compound & symmetry & system & measured & method & result \\
\hline
CdMgS$_2$ & P4/mmm, No. 123 & - & - & PBEsol & lowest optical phonon at the zone centre (negative if imaginary) 77.40 cm⁻¹ \\
NbTaSe$_5$ & Pm, No. 6 & - & - & MACE-MPA-0 (machine-learned potential) & lowest optical phonon at the zone centre (negative if imaginary) -35.45 cm⁻¹ \\
Pb$_2$ZrTiO$_6$ (lead zirconate titanate 50/50) & P4/mmm, No. 123 & - & PbZr0.5Ti0.5O3 (perovskite, P4mm): electronic permittivity = 5.64 (film, spectroscopic ellipsometry) & PBEsol & lowest optical phonon at the zone centre (negative if imaginary) -252.7 cm⁻¹; mean electronic relative permittivity 7.677 \\
TiS (titanium monosulphide) & P$\bar{6}$m2, No. 187 & - & - & GFN1-xTB (tight binding) & lowest optical phonon at the zone centre (negative if imaginary) 242.8 cm⁻¹ \\
PbGe2Se3 & P-3m1 & - & - & r²SCAN & lowest optical phonon at the zone centre (negative if imaginary) -90.57 cm⁻¹ \\
zinc-blende GaSb & F-43m & +3% uniaxial strain along [111], other dimensions held & - & rev-vdW-DF2 & lowest optical phonon at the zone centre (negative if imaginary) 191.2 cm⁻¹ \\
In$_2$TeSe & R3m, No. 160 & - & - & PET-OMat-S+D3(BJ) (machine-learned potential) & lowest optical phonon at the zone centre (negative if imaginary) 35.21 cm⁻¹ \\
Zr$_3$GeO$_8$ & Amm2, No. 38 & - & - & SevenNet-l3i5 (machine-learned potential) & lowest optical phonon at the zone centre (negative if imaginary) 48.76 cm⁻¹ \\